Q: What does rSCAN give for Ba2AgLiTe2F2 (P-4m2)?
A: The electron band mass is 0.32 m_e.

Task: estimate the DFT-LDA result for Sc2CI2 (R-3m) (started as C2/m) (remark: doubtful: it includes the strain energy of another functional's geometry).
Answer: E$_{form}$ -1.20 eV atom⁻¹

Q: What does OFR2 give for CoZr4N5 (I4/m) (no spin)?
A: The near-Fermi-level density of states (DOS, window half-width ≈ 0.4 eV) is 0.589 states/eV per atom.

Q: What does DFT-LDA give for RhSeSO$_{8}$ (Cm, monoclinic) (at a pressure of 8 GPa)?
A: The maximum spin magnetic moment on a single atom is 0.488 Bohr magnetons.

Task: estimate the hybrid DFT (HSE06) result for Ti$_{2}$MoC$_{2}$ (P$\bar{6}$m2, hexagonal).
Answer: near-Fermi-level density of states (DOS, window half-width ≈ 0.2 eV) 0.299 states/eV per atom

Q: What does DFT (PBEsol) give for TiTaMo$_{2}$O$_{6}$ (R3, rhombohedral)?
A: The atomic volume is 10.7 Å³ per atom.

Task: estimate the r²SCAN+rVV10 result for C$_{10}$HgMn$_{2}$O$_{10}$ (P$\bar{1}$, triclinic).
Answer: atomic volume 14.7 Å³ per atom
In experiments on it, the volume is 16.19 Å³/atom (diffraction).

Task: estimate the r²SCAN+rVV10 result for Ag$_{2}$FeCuP$_{2}$O$_{8}$ (P$\bar{4}$, tetragonal) (+3% strain along the [001] axis, no transverse cell relaxation).
Answer: magnetic moment 0.36 μ_B/atom